* cubic Ga3AlSb4 (P-43m): PET-OMat-S (machine-learned potential) volume per atom 30.1 Å3/atom
* CuPt-ordered In2AsSb: CHGNet 0.3.0 (machine-learned potential) volume per atom 32.7 Å3/atom
* monoclinic AlGa3N4 (Pm): GGA-PBE volume per atom 11.5 Å3/atom
* orthorhombic In3Sb (Pmm2): r²SCAN volume per atom 27.8 Å3/atom
* monoclinic molybdenum sulfoselenide (C2/m): PBE+D3(BJ) volume per atom 18.6 Å3/atom
* rhombohedral GaInSSe (R3m): PBE+D3(BJ) volume per atom 25.2 Å3/atom
* InScGaAlO6 (R3): MACE-MPA-0 (machine-learned potential) volume per atom 10.9 Å3/atom
* monoclinic GeSi3O8 (P2/m): PBE+D3 volume per atom 8.4 Å3/atom
* monoclinic GaIn3N4 (Cm): GGA-PBEsol volume per atom 14.3 Å3/atom
* cubic CdMg3O4 (Pm-3m): MACE-MPA-0 (machine-learned potential) volume per atom 11.0 Å3/atom
* tetragonal BST 50/50 (P4/mmm): GGA-PBEsol volume per atom 12.2 Å3/atom
* hexagonal close-packed strontium: GGA-PBEsol volume per atom 52.3 Å3/atom [measured: Sr (Fm-3m): volume = 56.32 Å³/atom (diffraction)]